Calculated properties

Task: estimate the rev-vdW-DF2 result for monoclinic Fe2Sb2O7 in C2/m (cell parameters taken from Fe2As2O7).
Answer: magnetic moment 0.75 μB per atom

Q: What does DFT-r2SCAN give for monoclinic ordered FeAl1.5Ga0.5 in C2?
A: The volume is 12.6 Å³ per atom.

Task: estimate the TM result for trigonal Mo2Ge in P-31m.
Answer: density of states within about 0.2 eV of the Fermi level 0.590 states/eV per atom

Q: What does DFT-HSE06 give for hexagonal β-CuCNS (under +1.8% shear between [0001] and [1-100])?
A: The calculated smallest direct gap is 3.612 eV.
In the lab, CuCNS (rhombohedral beta-CuCNS, R3m) shows a smallest direct gap of 3.84 eV (film, UV-vis absorption).

Task: estimate the DFT-r2SCAN result for trigonal Pb2HgZnS4 in P3m1 (cell parameters taken from Cd2HgZnS4).
Answer: calculated smallest direct gap 1.032 eV

Task: estimate the DFT (LDA) result for tetragonal ScLa in P4/nmm.
Answer: density of states within about 0.2 eV of the Fermi level 1.782 states/eV per atom

Task: estimate the DFT-PBEsol result for Hf2CN4 in P-3m1.
Answer: hole mass (harmonic mean over directions) 1.346 m_e, shear modulus (Hill average) 33.28 GPa, Young's modulus (Hill average) 94.07 GPa, elastic constant C11 239.1 GPa and elastic constant C12 168.5 GPa

Q: What does DFT-r2SCAN give for hexagonal CsZnP in P-6m2 (remark: doubtful)?
A: The electron effective mass is 0.22 electron masses.

Q: What does DFT-PBEsol give for MnNiGa in I4mm?
A: The density is 8.552 g/cm³, the mean distance to the nearest neighbour is 2.486 Å, the lattice constant a is 2.688 Å, the lattice constant c is 9.857 Å and the mean distance from the Ni site to its 14 nearest neighbours is 2.665 Å.

Q: What does PBEsol+DMFT give for Hf2TaNbC4 in Cmmm?
A: The largest lasting moment of a d shell in the paramagnet is 0.065 μB, the largest instantaneous moment of a d shell is 1.652 μB and the mass enhancement of the quasiparticles is 1.024.

Q: What does optB88-vdW give for orthorhombic Ba3BrCl5 in Amm2?
A: The formation energy is -2.82 eV per atom.

Q: What does BEEF-vdW give for tiemannite (mercury(II) selenide) (biaxially strained by +2% in the (110) plane, cell otherwise fixed)?
A: The energy relative to the unstrained cell is 6.205 meV/atom and the mean in-plane stress, positive in tension is 1.506 GPa.